Simulation summary

| compound | symmetry | system | functional | result | experiment |
|---|---|---|---|---|---|
| Ir3Nb | P6_3/mmc, No. 194 | - | mBEEF | mean atomic volume 14 Å3/atom | Ir3Nb (Pm-3m): volume 14.75 Å³/atom (diffraction) |
| CdTeSe2 | C2/m, No. 12 | - | PBEsol | electronic DOS in a window of about ±0.4 eV centered on the Fermi energy 0.201 states/eV per atom | - |
| Ti4CO2N | P4/mmm, No. 123 | 2 + 2 superlattice | r²SCAN | electronic DOS in a window of about ±0.4 eV centered on the Fermi energy 0.500 states/eV per atom | - |
| AlCoBe4 | F-43m, No. 216 | - | PBEsol | ΔHf -0.4 eV atom⁻¹ | - |
| zinc-blende GaN | F-43m, No. 216 | - | GW (G₀W₀@PBE) | calculated band gap 2.9 eV | band gap 3.3 eV (zincblende, 0 K, direct) |
| GaMgYLa | P4mm, No. 99 | - | PET-OMat-S (machine-learned potential) | mean atomic volume 27 Å3/atom | - |
| Sc4FeCo | I422 | - | HSE06 | calculated band gap 0.0 eV | - |
| cubic CaGeO3 perovskite | - | - | HSE06 | mass per unit volume 5.139 g cm⁻³; nearest-neighbor distance averaged over all atoms 2.020 Å; lattice parameter a 3.731 Å; mean interatomic distance between germanium and its 6 nearest neighbouring atoms 1.865 Å | CaGeO3 (perovskite, Pnma): density 5.17 g/cm³ |
| Y2Hf4C3N3 | P2/c | 2 + 2 superlattice | r²SCAN | mean atomic volume 13 Å3/atom | - |
| ordered Rb0.5K0.5BaP | P-4m2, No. 115 | 2 + 2 superlattice | DD-RSH-CAM | calculated band gap 2.0 eV | - |
| ZnMg2As2 | P3m1, No. 156 | - | r²SCAN | strong-absorption onset (α = 10 μm⁻¹) 2.260 eV; power reflection coefficient at 589 nm 37.02 %; n at 589 nm 4.093; Im(ñ) at 589 nm 0.230; n at 193 nm 1.200; Im(ñ) at 193 nm 2.612 | - |
| SnTi3 | Pm-3n, No. 223 | - | PBEsol | mean atomic volume 17 Å3/atom | - |
| ordered Ta0.5Nb0.5MnFe | Imm2, No. 44 | 1 + 1 superlattice | PET-OMat-S (machine-learned potential) | bulk modulus K 183 GPa | - |
| Zn2Sn2Ge2P2BiAs | P1 | 2 + 2 superlattice | PET-MAD-S 1.6 (machine-learned potential) | mean atomic volume 23 Å3/atom | - |
| Mn2HfAsP | P4/mmm, No. 123 | 1 + 1 superlattice | PET-OMat-S (machine-learned potential) | ΔHf -0.6 eV atom⁻¹ | - |
| ordered Zr0.5Ti0.5PtSi2 | Amm2, No. 38 | 1 + 1 superlattice | r²SCAN | electronic DOS in a window of about ±0.4 eV centered on the Fermi energy 0.282 states/eV per atom | - |